Calculated properties

Calculations on CaMgCu2Sb2 (P-3m1) with optPBE-vdW yield a cell volume per atom of 22 A^3/atom. Calculations on MoSn₂ (P6₂22, No. 180) with PET-OMAD-S (machine-learned potential) yield a cell volume per atom of 20 A^3/atom. With DFT-PBEsol, we obtain for MnCoSn (Cmcm, No. 63) a cell volume per atom of 14 A^3/atom. With SevenNet-l3i5 (machine-learned potential), we obtain for MgSnZn₄O₆ (P3, No. 143) a cell volume per atom of 14 A^3/atom. With WC, we obtain for PbSnZnSe₃ (I4mm, No. 107) a cell volume per atom of 25 A^3/atom. With AM05, we obtain for Sr₂FeTaO₆ (Fm3̄m, No. 225) a cell volume per atom of 13 A^3/atom. In the lab, Sr2FeTaO6 (P21/c) shows a volume of 12.57 Å³/atom (diffraction). With DFT-r2SCAN, we obtain for Sc3Ga2Al2N7 (R3m) (+2.4% uniaxial strain along [11-20]) a cell volume per atom of 10 A^3/atom. Calculations on Ti₅Ni₂Si₂Ge₂ (P3m1, No. 156) with DFT-PBEsol yield a cell volume per atom of 15 A^3/atom. Calculations on Ca₃SrNb₂O₉ (P3̄m1, No. 164) with DFT-PBEsol yield a cell volume per atom of 15 A^3/atom. Calculations on NiAs-type TiTe (P63/mmc) (at 3 GPa) with N12 yield a cell volume per atom of 19 A^3/atom. Experimentally, TiTe (P63/mmc) at ambient pressure has a volume of 20.34 Å³/atom (diffraction). With DFT-r2SCAN, we obtain for Ba₄Zn₂Al (R3̄m, No. 166) a cell volume per atom of 39 A^3/atom. Calculations on n = 2 Ruddlesden–Popper Sr₃Ti₂O₇ (ε_biax = +0.75% in the (100) plane) with DFT-r2SCAN yield a cell volume per atom of 13 A^3/atom. In the lab, unstrained Sr3Ti2O7 (I4/mmm) shows a volume of 12.92 Å³/atom (diffraction). Calculations on CaIr₂In₂ (P2₁/m, No. 11) with DFT-r2SCAN yield a cell volume per atom of 22 A^3/atom. With SCAN+rVV10, we obtain for Sc₂ZrAs₃ (I4/mmm, No. 139) a cell volume per atom of 20 A^3/atom. With r2SCAN+D3(BJ), we obtain for C14H12F12I2N2 (P-1) (at 2 GPa) a cell volume per atom of 10 A^3/atom. Measurements on C14H12F12I2N2 (P-1) at ambient pressure find a volume of 12.08 Å³/atom (90 K, diffraction). Calculations on Y8Pd (P-62m) with MACE-MPA-0 (machine-learned potential) yield a cell volume per atom of 30 A^3/atom.